{"compound": "ordered Ga0.5Al0.5P", "space_group": "C2/m", "method": "DFT-r2SCAN", "bulk modulus [GPa]": 81}
{"compound": "carbon dioxide phase III", "system": "at 2 GPa", "measured": "CO2 (alpha-CO2 (cubic), Pa-3): highest zone-centre phonon 2344 cm⁻¹ (film, 65 K, infrared transmission spectroscopy)", "method": "BEEF-vdW", "remark": "without LO-TO splitting", "highest zone-center phonon frequency [cm⁻¹]": 2373}
{"compound": "HfPt2S3Se3", "space_group": "P3m1", "method": "DFT-r2SCAN", "calculated band gap [eV]": 0.5}
{"compound": "InGa3BAs5", "space_group": "R3m", "system": "at 2 GPa", "method": "mBEEF", "density of states within about 0.2 eV of the Fermi level [states/eV per atom]": 0.025}
{"compound": "HfSi4C4Sn", "space_group": "Cm", "system": "-1.5% biaxial strain in the (001) plane", "method": "DFT-PBEsol", "volume [Å³ per atom]": 13}
{"compound": "AuPbBi intermetallic", "space_group": "P3m1", "method": "OFR2", "volume [Å³ per atom]": 28}
{"compound": "TiTa2RhAl8 intermetallic", "space_group": "Pmm2", "method": "PET-OMat-S (machine-learned potential)", "volume [Å³ per atom]": 16}
{"compound": "Y4Sb3Bi", "space_group": "P2/c", "method": "DFT-PBEsol", "density of states within about 0.4 eV of the Fermi level [states/eV per atom]": 0.155, "energy relative to the I4/mmm order [meV/atom]": -1.218}
{"compound": "Cs2InI5 (cesium indium iodide)", "space_group": "P4/mmm", "method": "DFT-HSE06", "density [g/cm³]": 3.993, "mean distance to the nearest neighbour [Å]": 3.227, "lattice constant a [Å]": 8.405, "lattice constant c [Å]": 5.977, "mean distance from the I site to its first shell of neighbours [Å]": 2.919}
{"compound": "MoCoGaC (molybdenum cobalt gallium carbide)", "space_group": "P6_3mc", "method": "HISS", "remark": "without LO-TO splitting", "highest zone-center phonon frequency [cm⁻¹]": 658}
{"compound": "Ta4WCr3N4 (tantalum tungsten chromium nitride)", "space_group": "Amm2", "method": "MACE-MPA-0 (machine-learned potential)", "bulk modulus [GPa]": 282}
{"compound": "MnCo8Pt2Pd", "space_group": "Amm2", "method": "MACE-MPA-0 (machine-learned potential)", "formation energy [eV per atom]": 0.0}
{"compound": "Au2GeTe3", "space_group": "Imm2", "method": "PET-OMat-S (machine-learned potential)", "volume [Å³ per atom]": 31}
{"compound": "Sc2CuIn3 intermetallic", "space_group": "P3m1", "method": "DFT-r2SCAN", "bulk modulus [GPa]": 74}
{"compound": "MgCu7S5Se3", "space_group": "P3m1", "system": "+1.5% biaxial strain in the (0001) plane", "method": "DFT-HSE06", "calculated band gap [eV]": 0.0}
{"compound": "ordered PbS0.25Se0.5Te0.25", "space_group": "P4/mmm", "method": "DFT (LDA)", "volume [Å³ per atom]": 28}
{"compound": "V10FeCo intermetallic", "space_group": "I4/mmm", "method": "DFT-r2SCAN", "remark": "doubtful", "net magnetic moment [μB per atom]": 0.0}
{"compound": "C10H8I2N2Pt", "space_group": "C2/c", "method": "DFT-HSE06", "remark": "doubtful: it includes the strain energy of another functional's geometry", "formation energy [eV per atom]": -0.1}
{"compound": "NaScO2 (sodium scandium oxide)", "space_group": "R-3m", "measured": "volume 11.77 Å³/atom (diffraction)", "method": "DFT-PBEsol", "volume [Å³ per atom]": 14}
{"compound": "Zr4Ti4CuAg3", "space_group": "Cm", "system": "+1.5% biaxial strain in the (010) plane", "method": "DFT-r2SCAN", "volume [Å³ per atom]": 19}
{"compound": "C10H12O8", "space_group": "P-1", "system": "at 2 GPa", "measured": "C10H12O8 (P-1) at ambient pressure: volume 9.93 Å³/atom (295 K, diffraction)", "method": "PET-OMAD-S+D3(BJ) (machine-learned potential)", "volume [Å³ per atom]": 8}
{"compound": "BaTiS4 (barium titanium sulfide)", "space_group": "C2/c", "system": "+2% biaxial strain in the (100) plane", "method": "DFT-r2SCAN", "longest distance from S to its first shell of neighbours [Å]": 2.230, "strain normal to the (100) plane [%]": -1.443}
{"compound": "In5P2As3", "space_group": "I-4m2", "method": "PET-OMat-S (machine-learned potential)", "volume [Å³ per atom]": 28}
{"compound": "ordered AuI2Br0.5Cl0.5", "space_group": "Pm", "method": "BEEF-vdW", "volume [Å³ per atom]": 41}
{"compound": "Ir2Pt2Ni3Al7 intermetallic", "space_group": "P4/mmm", "method": "MACE-MPA-0 (machine-learned potential)", "lowest optical phonon at the zone centre (negative if imaginary) [cm⁻¹]": 40.62}
{"compound": "TiTa2WS8 (titanium tantalum tungsten sulfide)", "space_group": "P2/m", "method": "rVV10", "volume [Å³ per atom]": 19}
{"compound": "Ca2CdO3 (calcium cadmium oxide)", "space_group": "P-3m1", "method": "DFT-r2SCAN", "elastic Debye temperature [K]": 511.5}
{"compound": "ordered Hf0.5Zr0.5VN2", "space_group": "P3m1", "method": "r2SCAN+D3(BJ)", "remark": "doubtful: it includes the strain energy of another functional's geometry", "formation energy [eV per atom]": -1.2}
{"compound": "HfPtS2Se2", "space_group": "Cm", "method": "r2SCAN+rVV10", "calculated smallest direct gap [eV]": 1.123}
{"compound": "C12H16Cl2AgN4O8", "space_group": "P-1", "method": "DFT-r2SCAN", "remark": "doubtful: it includes the strain energy of another functional's geometry", "formation energy [eV per atom]": -0.1}
{"compound": "GeIn4STe6", "space_group": "P-3m1", "method": "WC", "density of states within about 0.4 eV of the Fermi level [states/eV per atom]": 0.353}
{"compound": "HfZr3O8", "space_group": "C222", "method": "WC", "remark": "doubtful: it includes the strain energy of another functional's geometry", "formation energy [eV per atom]": -3.6}